DFT results

r2SCAN meta-GGA predicts that rhombohedral Na4HgP2 in R-3m, #166 has a calculated smallest direct gap of 1.492 eV. Experimentally, SnO2 (Pbcn) has a band gap of 3.74 eV (film, optical transmission). DFT-LDA predicts that alpha-PbO2-type tin dioxide (-2.4% [001] uniaxial strain) has a calculated smallest direct gap of 1.396 eV. HSE06 hybrid DFT predicts that In6AlSb7 in R3m has a calculated smallest direct gap of 0.493 eV. SOGGA11-X gives KNaLiAu3P2 in R3m a calculated smallest direct gap of 2.434 eV and a median energy of optical excitations of 4.464 eV. DFT-LDA gives cubic LiNbRhIn in F-43m, #216 (keeping the LiNbRhAl lattice) a calculated smallest direct gap of 0.993 eV. HSE03 gives trigonal Na2SrSe2 in P-3m1, #164 a calculated smallest direct gap of 3.188 eV and a direction-averaged hole mass m_h (harmonic mean) of 1.303 m_0. GGA-PBEsol predicts that In6TaVO8 in Pmm2 (+1.6% biaxial strain in the (001) plane, other dimensions held) has a calculated smallest direct gap of 1.390 eV. GGA-PBEsol predicts that RbZn4P3 in R-3m has a calculated smallest direct gap of 0.383 eV. GW (G0W0@HSE06) predicts that trigonal ordered In0.5Al0.5Sb in P3m1, #156 has a calculated smallest direct gap of 1.352 eV. vdW-DF-C09 gives tetragonal magnesium acetylide (MgC2) in P42/mnm, #136 ((110) in-plane biaxial strain of +1.5%, no out-of-plane cell relaxation) a calculated smallest direct gap of 3.035 eV. In experiments on BaSi2 (Pnma), the smallest direct gap is 1.39 eV (film, 500 nm, 295 K, direct absorption edge from photocurrent spectrum). HSE06 hybrid DFT gives orthorhombic barium disilicide in Pnma, #62 (+1.5% (010) biaxial strain) a calculated smallest direct gap of 1.549 eV. AK13 predicts that monoclinic calcium metavanadate (CaV2O6) in C2/m, #12 (+2.4% (001) biaxial strain) has a calculated smallest direct gap of 3.095 eV. HSE06 hybrid DFT gives KBa2O6Br in R-3 (on the lattice of KBa2O6I) a calculated smallest direct gap of 3.474 eV and a median energy of optical excitations of 10.82 eV. r2SCAN0 gives rhombohedral SrMg2Sb2O8 in R-3, #148 (+2.25% (0001) biaxial strain) a calculated smallest direct gap of 4.786 eV. M08-SO gives monoclinic LaSc3As4Te4 in Pm, #6 (remark: doubtful) a calculated smallest direct gap of 2.236 eV. MS2 gives rhombohedral SnZnHf2O6 in R3, #146 a calculated smallest direct gap of 3.286 eV. r2SCAN+SOC predicts that HfMnCoSn in F-43m (remark: doubtful: the gap is so narrow that the bands may be crossed or inverted) has a calculated smallest direct gap of 0.321 eV. DSH predicts that tetragonal K4WO5 in I4, #79 has a calculated smallest direct gap of 6.993 eV. SCAN gives monoclinic Li2PbGeS3Se in Cm, #8 a calculated smallest direct gap of 2.409 eV. When unstrained MgSe (zinc blende, F-43m) is measured, the band gap is 4.05 eV (300 K). GLLB-SC gives wurtzite magnesium selenide (-0.75% [1-100] uniaxial strain) a calculated smallest direct gap of 5.032 eV. GW (G0W0@r2SCAN) gives ZnIn2GeO6 in R3 (-1.6% uniaxial strain along [0001]) a calculated smallest direct gap of 3.547 eV. As measured, Bi2GeO5 (orthorhombic, Cmc21) has an optical gap of 3.35 eV (powder, nanostructure, from absorption edge near 370 nm, nanosheet microflowers, UV-vis diffuse reflectance). GAM gives Bi2GeO5 in Cmc21 (-3.6% uniaxial strain along [010]) a calculated smallest direct gap of 2.916 eV. In experiments on N2 (Pa-3), the optical gap is 8.5 eV (film, 6 K, VUV absorption). rev-vdW-DF2 gives N in R-3c (at 0.5 GPa) (remark: doubtful: the pseudopotential, basis or grid may have caused an error) a calculated smallest direct gap of 6.878 eV. r2SCAN+D3(BJ) predicts that triclinic C6H6BIO2 in P-1, #2 (P = 1 GPa) has a calculated smallest direct gap of 3.398 eV. HSE06+D3(BJ) gives C6N6S3 in P21 a calculated smallest direct gap of 2.320 eV. DFT-LDA predicts that monoclinic sodium pyrosilicate (Na6Si2O7) in P2/c, #13 has a calculated smallest direct gap of 3.347 eV. GW (G0W0@r2SCAN) gives trigonal Ba2SrZr2TiO9 in P-3m1, #164 (keeping the Ba2SrZr2PbO9 lattice) a calculated smallest direct gap of 4.231 eV. HSE06@PBE gives monoclinic ordered CdSe0.75Te0.25 in Cm, #8 a calculated smallest direct gap of 1.097 eV. TPSSh predicts that tetragonal Sr2Ca2Sb2Se in I4/mmm, #139 has a calculated smallest direct gap of 1.587 eV. In the lab, unstrained Sb2SeTe2 (R-3m) shows a band gap of 0.34 eV (296 K, optical transmission). HSE06+D3 gives tetradymite-type Sb2SeTe2 in R-3m (+5.4% shear strain between [1-100] and [0001]) a calculated smallest direct gap of 0.255 eV, an E(ε) − E(0) of 3.504 meV/atom and a shear stress τ of 0.555 GPa. r2SCAN0 gives monoclinic NaGaCr2O8 in C2/m, #12 ((100) in-plane biaxial strain of +3.6%, no out-of-plane cell relaxation) a calculated smallest direct gap of 4.566 eV. HISS+SOC gives monoclinic C7H4F2Se in P21/m, #11 a calculated smallest direct gap of 2.270 eV.